* MnP-type MoAs: rSCAN (remark: doubtful: it includes the strain energy of another functional's geometry) formation enthalpy -0.29 eV/atom
* HfSn3S2Se6 (P3m1): LDA (remark: doubtful: it includes the strain energy of another functional's geometry) formation enthalpy -0.64 eV/atom
* TiNbO4 (I-4m2): PBE formation enthalpy -2.78 eV/atom
* ordered Sn0.75Si0.25O2 (Pmmm): MACE-MPA-0 (machine-learned potential) formation enthalpy -1.92 eV/atom
* Ag4Te3 (R-3m): PBEsol formation enthalpy 0.02 eV/atom
* Cu3GaN (Pm-3m): r²SCAN+SOC formation enthalpy 0.30 eV/atom
* GdRu3Si2 (P6/mmm): MACE-MPA-0 (machine-learned potential) formation enthalpy -0.68 eV/atom
* RbCd2AsS (I-4m2): PET-MAD-S 1.6 (machine-learned potential) formation enthalpy -0.62 eV/atom
* Mo3RuPt2Si3 (P3m1): PBEsol (remark: doubtful: it includes the strain energy of another functional's geometry) formation enthalpy -0.13 eV/atom
* TaSiGeC (R3m): PW91 formation enthalpy 0.29 eV/atom
* rock-salt SrS (Fm-3m): SevenNet-l3i5+D3(BJ) (machine-learned potential) formation enthalpy -2.31 eV/atom; vs experiment: formation enthalpy -473 kJ/mol (298 K, thermochemical tables)
* InGaSeTe (Cm): TPSS (remark: doubtful: it includes the strain energy of another functional's geometry) formation enthalpy -0.31 eV/atom
* ordered InSe0.75S0.25 (P3m1): PBEsol+D3(BJ) (remark: doubtful: it includes the strain energy of another functional's geometry) formation enthalpy -0.46 eV/atom
* ordered W0.5Mo0.5N (P3m1), P3m1 order with 6% unlike pairs: rev-vdW-DF2 formation enthalpy -0.50 eV/atom
* FeCoB2 (I-4m2): LDA (remark: doubtful: it includes the strain energy of another functional's geometry) formation enthalpy -0.50 eV/atom
* Fe2PtNi (Pmmm): PBEsol formation enthalpy -0.13 eV/atom